Simulation summary

Pb4NiRh [I422] by DFT (PBE) -> lattice constant a 6.855 angstrom, c lattice constant 5.763 angstrom, ρ 12.15 g cm⁻³, mean nearest-neighbor separation 2.919 angstrom, average nearest-neighbor distance around Ni (CN = 10) 2.926 angstrom
NbMoCN [P3m1], Sb substituting for Mo, 25% Sb by DFT (r2SCAN) -> lattice constant a 3.028 angstrom, c lattice constant 5.539 angstrom, mean distance between the dopant and its 6 nearest neighbours 2.302 angstrom, volumetric strain based on volume per atom 5.029 %
cubic barium titanate by DFT (PBE) -> lattice constant a 4.033 angstrom, ρ 5.902 g cm⁻³, mean nearest-neighbor separation 2.184 angstrom, average nearest-neighbor distance around Ba (CN = 12) 2.852 angstrom [experiment: a = 3.996 Å (cubic perovskite), density = 6.017 g/cm³ (cubic, above 393 K)]
ZrHfSe3Te [P3m1] by r2SCAN+D3(BJ) -> lattice constant a 3.814 angstrom, c lattice constant 12.68 angstrom
MoW2S4Se2, free-standing 2D crystal by DFT (r2SCAN) -> lattice constant a 3.230 angstrom, lattice parameter b 16.76 angstrom, vertical height h between the lowest and highest atoms 3.357 angstrom
layered RhLiO2 [R-3m] by DFT (PBE) -> lattice constant a 3.079 angstrom, c lattice constant 14.15 angstrom, ρ 6.081 g cm⁻³, mean nearest-neighbor separation 2.106 angstrom, average nearest-neighbor distance around Li (CN = 6) 2.194 angstrom [experiment: a = 3.018, c = 14.2 Å (powder)]
TiBaSe2H2 [Pmm2], P substitutional on Se (6-fold site), 1 of 8 replaced by DFT (PBE) -> lattice constant a 3.674 angstrom, lattice parameter b 3.876 angstrom, c lattice constant 7.214 angstrom, mean distance between the dopant and its 6 nearest neighbours 2.696 angstrom, volumetric strain based on volume per atom -0.911 %
TaLi5O5 [C2/m], F substitutional on O (site 2 of 3), 10% F doping by DFT (PBE) -> lattice constant a 9.852 angstrom, lattice parameter b 4.034 angstrom, c lattice constant 5.936 angstrom, mean distance between the dopant and its 6 nearest neighbours 2.199 angstrom, volumetric strain based on volume per atom 1.441 %
ordered Zr0.5Ti0.5Si2 [F222], As substitutional on Si (next to 9 Si, 2 Ti and 3 Zr), 25% As doping by DFT (PBEsol) -> lattice constant a 4.959 angstrom, lattice parameter b 8.529 angstrom, c lattice constant 8.772 angstrom, mean distance between the dopant and its 14 nearest neighbours 2.912 angstrom, volumetric strain based on volume per atom 2.441 %
Zn3Sc [P63/mmc], Hf substitutional on Sc, 25% Hf doping by DFT (PBEsol) -> lattice constant a 5.784 angstrom, c lattice constant 4.313 angstrom, mean distance between the dopant and its 12 nearest neighbours 2.838 angstrom, volumetric strain based on volume per atom -0.806 %
RuTiO4 [Cmmm], In substitutional on Ti, 1 of 4 replaced by DFT (r2SCAN) -> lattice constant a 6.523 angstrom, lattice parameter b 6.655 angstrom, c lattice constant 3.009 angstrom, mean distance between the dopant and its 6 nearest neighbours 2.126 angstrom, volumetric strain based on volume per atom 2.915 %
Hf5C2N3 [C2/m] by DFT (PBE) -> lattice constant a 5.635 angstrom, lattice parameter b 3.251 angstrom, c lattice constant 13.36 angstrom